Simulation summary

Al₄In₂WO₁₂ (aluminum indium tungsten oxide) (P1, triclinic) by TPSS -> hole eff. mass (directional harmonic avg.) 1.446 m_e
As1 Ga2 In2 P3 (R3m, rhombohedral), neutral P antisite on the Ga site (P(Ga)) (site 1 of 2), 32-site supercell by r²SCAN -> average outward relaxation of the first-neighbor shell around the defect -0.028 angstrom, maximum host-atom displacement 0.151 angstrom
δ-tungsten mononitride by PBE -> density of electronic states g(E) within roughly 0.2 eV on either side of the Fermi level 0.528 states/eV per atom, average vF 6.934 10⁵ m/s
ZrO2 (Pca21) by HSE06@PBE -> calculated max. energy gap near EF 5.930 eV, calculated energy of the lowest unoccupied state relative to the highest occupied state 5.930 eV; vs measured: ZrO2 (P21/c): band gap 5.5 eV
As1 Cd2 I1 (P3m1, trigonal), 2D slab, 2-layer slab by r²SCAN+D3(BJ) (remark: doubtful) -> EA 3.75 eV
SnGeSeTe (R3m), (11-20) surface, 6.3 Å film by PBEsol -> surface formation energy 0.44 J/m2
Al₃InN₄ (aluminum indium nitride) (P4̄3m, cubic) by PBEsol -> atomic volume 11.6 A^3/atom
Pt6STe5 (Cm) by PET-MAD-S 1.6 (machine-learned potential) -> atomic volume 22.8 A^3/atom
VSn₂S₆ (vanadium tin sulfide) (C2/m, monoclinic), 2D slab, 2-layer slab by r²SCAN+rVV10 -> magnetization M 0.11 Bohr magnetons per atom
F12 Mg1 Rb4 Sr1 Zn2 (I4/mmm, tetragonal) by PBEsol -> ΔH_mix relative to Rb₂MgZnF₆ (P4/mmm) and Rb₂SrZnF₆ (P4/mmm) -16.30 meV/atom
Cl1 I3 Li4 (Pm3̄m, cubic) by PBE -> elastic Debye temperature θD 213.9 K
Al4 P1 Sb3 (Amm2, orthorhombic) by PBEsol -> modulus of rigidity (Hill average) 31.59 GPa, VRH Young's modulus 80.45 GPa, Voigt-Reuss-Hill Poisson ratio ν_VRH 0.273, estimated Vickers hardness (empirical correlation) 4.770 GPa, longitudinal wave velocity of the polycrystalline aggregate 5.103 km/s, speed of sound (shear waves, polycrystal) 2.850 km/s
double perovskite MgLa₂TiO₆(010) surface, 11.1 Å thick film by PBEsol -> EA 2.84 eV
NiCu₅ intermetallic (C2/m, monoclinic), (010) facet, 7.5 Å thick film by PBEsol -> mean distance to the closest neighbouring atom 2.451 angstrom, slab thickness between the outermost nuclei 6.145 angstrom, shortest nearest-neighbor distance 2.446 angstrom
MgCuAl₂ intermetallic (Cmcm, orthorhombic), (001) facet, 3.6 Å thick film by LDA -> density of electronic states g(E) within roughly 0.2 eV on either side of the Fermi level 0.819 states/eV per atom
C15 CaAl₂ by r²SCAN -> unit-cell edge length a 7.985 angstrom; vs measured: a = 8.02 Å (C15 Laves)
Cd3 Cl4 F2 (I4/mmm, tetragonal) by r²SCAN -> atomic volume 27.3 A^3/atom
NiCu intermetallic (Pm3̄m, cubic), (110) facet, 8.0 Å thick film by PBE -> density of electronic states g(E) within roughly 0.2 eV on either side of the Fermi level 1.400 states/eV per atom, spin polarization around the Fermi energy -65.63 %, maximum local spin moment 0.402 μ_B
lutetium tritelluride, 2D slab by PBE -> unit-cell edge length a 4.305 angstrom, mean distance to the closest neighbouring atom 3.085 angstrom, separation of the outermost nuclei along the surface normal 9.033 angstrom, avg. distance from Lu to its 9 NNs 3.225 angstrom
GaAl₂As₃ (gallium aluminum arsenide) (I4̄m2, tetragonal), (100) facet, 10.0 Å thick film by PBE -> ionization potential 5.18 eV
As1 In3 P2 (P3̄m1, trigonal), Se incorporated on the P sublattice (Se(P)), 1/8 substitution by AM05 -> density of electronic states g(E) within roughly 0.4 eV on either side of the Fermi level 0.406 states/eV per atom
Ca3S2Se (P-6m2), (11-20) surface, 10.0 Å film by r²SCAN -> EA 2.14 eV
copper chromium disulfide (R3m, rhombohedral), (0001) biaxial strain, ε∥ = +3% by PBEsol -> unit-cell edge length a 3.565 angstrom, lattice parameter c 17.77 angstrom; vs measured: unstrained CuCrS2 (R3m): a = 3.481, c = 18.697 Å (300 K, diffraction)
Li₂TaNbO₆ (lithium tantalum niobium oxide) (Amm2, orthorhombic), (010) facet, 13.3 Å thick film by PBE -> EA 4.29 eV
zirconium trisulfide, 2D slab by PBEsol -> hole eff. mass (directional harmonic avg.) 0.459 m_e, in-plane ⟨Y2D⟩ 88.31 N/m
C1 Ge4 Sn1 (P3m1, trigonal), neutral vacancy on the C sublattice (V(C)), 24-atom cell, μi = μi(pure element) by PBE -> formation energy E_f -2.44 eV
ScInN₂ (scandium indium nitride) (Cmmm, orthorhombic), (010) facet, 18.3 Å thick film by PBE -> surface formation energy 0.90 J/m2
pyrite-type osmium disulfide (Pa3̄, cubic) by PBE -> atomic volume 15.1 A^3/atom; vs measured: volume 14.79 Å³/atom (diffraction)
wurtzite boron nitride(112̄0) surface, 7.6 Å thick film by revPBE (remark: doubtful: it includes the strain energy of another functional's geometry) -> surface formation energy 2.00 J/m2
alpha-molybdenum disilicide(100) surface, 6.4 Å thick film by LDA (remark: doubtful: it includes the strain energy of another functional's geometry) -> surface formation energy 3.09 J/m2
cesium triiodide(010) surface (Pnma, orthorhombic), 10.2 Å thick film by PBEsol -> mean distance to the closest neighbouring atom 3.129 angstrom, slab thickness between the outermost nuclei 6.903 angstrom, shortest nearest-neighbor distance 2.883 angstrom
Hf3Zr2C5 (Immm) by PBEsol -> ΔEf -0.98 eV/atom